{"compound": "SnSi7", "space_group": "Pm", "method": "HSE06", "computed energy gap [eV]": 0.44}
{"compound": "ZrPtSi", "space_group": "Pnma", "method": "r2SCAN", "computed energy gap [eV]": 0.00}
{"compound": "NbW", "space_group": "Amm2, no. 38", "method": "PBEsol", "computed energy gap [eV]": 0.00}
{"compound": "FePbF6", "space_group": "R-3", "system": "on the lattice of FeSnF6", "method": "r²SCAN+rVV10", "computed energy gap [eV]": 0.00}
{"compound": "NiAuPb2", "space_group": "P-3m1, no. 164", "method": "HSE06", "computed energy gap [eV]": 0.00}
{"compound": "InAl2P2As", "space_group": "I-4m2, no. 119", "system": "-1.5% biaxial strain in the (110) plane", "method": "r²SCAN+D4", "computed energy gap [eV]": 1.69}
{"compound": "Ge3Si5", "space_group": "R3m, no. 160", "system": "+1.6% uniaxial strain along [0001], other dimensions held", "method": "HSE06", "computed energy gap [eV]": 0.96}
{"compound": "hexagonal lithium peroxide", "system": "+0.8% biaxial strain in the (0001) plane", "method": "HSE06", "computed energy gap [eV]": 4.28, "lab value": "unstrained LiO (P63/mmc): optical gap = 3.0 eV (powder, 295 K, UV/Vis diffuse reflectance)"}
{"compound": "NaHf2N3", "space_group": "P-3m1, no. 164", "method": "PBEsol", "computed energy gap [eV]": 1.91}
{"compound": "LaPtAu2", "space_group": "I4/mmm", "method": "HSE06", "computed energy gap [eV]": 0.00}
{"compound": "ZrNb3C4", "space_group": "Pm-3m, no. 221", "method": "OFR2", "computed energy gap [eV]": 0.00}
{"compound": "Zr5Co", "space_group": "P4/mmm, no. 123", "system": "+4.5% shear strain between [100] and [001]", "method": "HSE06", "computed energy gap [eV]": 0.00}